Calculated properties

| compound | symmetry | system | functional | remark | result | measured |
|---|---|---|---|---|---|---|
| trigonal CuGa2Pd2Y | P-3m1, No. 164 | - | r²SCAN+SOC | - | volume 17 Å³ per atom | - |
| orthorhombic HfN4Ta2Zr | Pmm2, No. 25 | - | PBEsol | - | lowest optical phonon at the zone centre (negative if imaginary) 124.0 cm⁻¹; electron-phonon coupling constant λ 0.359; electrons' mean free path at 300 K 7.608 nm | - |
| monoclinic B3InN4 | Cm, No. 8 | ε_biax = +1% in the (001) plane | r2SCAN | - | lattice constant a 9.572 Å; lattice constant b 2.680 Å; lattice constant c 5.689 Å; density 4.799 g/cm³; mean distance to the nearest neighbour 1.574 Å; shortest distance from N to its first shell of neighbours 1.469 Å | - |
| rhombohedral B2BiFeO6 | R-3, No. 148 | - | HISS | not the ground state; without LO-TO splitting | highest zone-center phonon 1289 cm⁻¹ | - |
| tetragonal AlInSrTe4 | P4/nbm, No. 125 | - | PBEsol | - | lowest optical phonon at the zone centre (negative if imaginary) 39.28 cm⁻¹ | - |
| rhombohedral La2NiTe | R-3m, No. 166 | - | HSE06 | - | computed band gap 0.0 eV | - |
| orthorhombic Hg3S4Zn | Amm2, No. 38 | - | PET-OMAD-S (machine-learned potential) | - | highest zone-centre vibration of the computed cell 309.2 cm⁻¹; energy of mixing from ZnS and HgS in the P42/mnm structure 19.81 meV/atom | - |
| Heusler FeCo2Ge | Fm-3m | -0.8% uniaxial strain along [111] | HSE06 | - | computed band gap 0.0 eV | - |
| monoclinic AlAsGa2InSb3 | Pm, No. 6 | - | PET-OMat-S (machine-learned potential) | - | elastic Debye temperature 235.1 K | - |
| tetragonal AgAsO4Zn | I-4, No. 82 | - | MACE-MPA-0 (machine-learned potential) | - | elastic constant C44 25.23 GPa; Poisson's ratio (Hill average) 0.324; longitudinal speed of sound in a polycrystal 4.049 km/s; transverse speed of sound in a polycrystal 2.064 km/s; elastic Debye temperature 275.2 K | - |
| rhombohedral CsNa2Sb | R-3m, No. 166 | - | SCAN0 | - | computed band gap 1.6 eV | - |
| rhombohedral Al4As2GaP3 | R3m, No. 160 | - | HSE06 | - | formation energy -0.7 eV per atom | - |
| trigonal BaO6Ta2 | P-31m, No. 162 | - | LDA | - | lowest optical phonon at the zone centre (negative if imaginary) 10.44 cm⁻¹ | - |
| tetragonal GaMg2Zr | I4/mmm, No. 139 | - | OFR2 | - | formation energy -0.1 eV per atom | - |
| CdI2-type GeI2 | - | - | OFR2 | - | computed band gap 2.0 eV | band gap = 2.59 eV (optical measurement) |
| α-O7V2Zn2 | - | - | r2SCAN | without LO-TO splitting | highest zone-center phonon 980 cm⁻¹ | - |